Simulation summary

Task: estimate the r2SCAN result for diamond-cubic Ge (Fd-3m, #227).
Answer: atomic volume 22.9 Å³ per atom
In the lab, it shows a volume of 22.64 Å³/atom (298 K, diffraction).

Q: What does PBE give for HfTi2VO8 (P2, #3) (+2% [010] uniaxial strain)?
A: The calculated electronic band gap is 0.00 eV.

Q: What does PBE give for VMnB4 (Pmmm, #47) (biaxially strained by +1.2% in the (100) plane)?
A: The atomic volume is 7.9 Å³ per atom.

Task: estimate the PBE result for FePdPtNi (Pmmm, #47) (remark: doubtful: it includes the strain energy of another functional's geometry).
Answer: formation enthalpy -0.13 eV per atom

Task: estimate the PBEsol result for FeVO4 (Cmcm, #63) (shear strain of +2.25% between the [010] and [001] directions).
Answer: magnetic moment per atom 0.80 μB per atom

Task: estimate the PBEsol result for Pb2Hg6SeSTe6 (R3m, #160).
Answer: mass per unit volume 7.743 g/cm^3, average nearest-neighbour interatomic distance 2.734 angstrom, lattice constant a 8.898 angstrom, lattice constant c 23.41 angstrom and ⟨d⟩ from the Pb site to its 4 NNs 3.054 angstrom

Q: What does MACE-MPA-0 (machine-learned potential) give for Sr3Ti2SnO9 (P-3m1, #164)?
A: The formation enthalpy is -2.98 eV per atom.

Q: What does PBEsol give for ZnSiO3 (R32, #155) (-2% [0001] uniaxial strain)?
A: The strain energy is 4.412 meV per atom and the stress along the uniaxial loading direction (positive for tension) is -7.753 GPa.